## GaAl2BSb4 (P3m1)
SevenNet-0 (machine-learned potential) results
volume per atom: 26.8 Å³/atom

## Pb (I41/amd)
r²SCAN results
volume per atom: 32.1 Å³/atom
measured: Pb (Fm-3m): volume 30.33 Å³/atom (diffraction)

## willemite-II Si3N4
MACE-MPA-0+D3(BJ) (machine-learned potential) results
volume per atom: 9.6 Å³/atom
measured: Si3N4 (P63/m): volume 10.39 Å³/atom (200 K, diffraction)

## KCrH3 (Pm-3m)
GGA-PBEsol results
volume per atom: 11.4 Å³/atom

## rock-salt LaAs (Fm-3m), -3.6% biaxial strain in the (001) plane
PBE+D3(BJ) results
volume per atom: 27.0 Å³/atom
measured: unstrained LaAs (Fm-3m): volume 29.09 Å³/atom (diffraction)

## ZnCd5Se5Te (Cm)
GGA-PBEsol results
volume per atom: 28.1 Å³/atom

## MgCu3S2Se2 (#156)
PET-OMAD-S (machine-learned potential) results
volume per atom: 19.6 Å³/atom

## B2NP (#164)
rev-vdW-DF2 results
volume per atom: 10.7 Å³/atom

## WSeTe (#156)
rev-vdW-DF2 results
volume per atom: 23.0 Å³/atom

## Ti4Al2CN (P-3m1)
GGA-PBE results
volume per atom: 13.6 Å³/atom

## Ti4NbN5 (#12), under biaxial strain of +2.25% in the (100) plane
GGA-PBE results
volume per atom: 10.1 Å³/atom

## Cs4TlVP4 (#23)
LDA results
volume per atom: 32.3 Å³/atom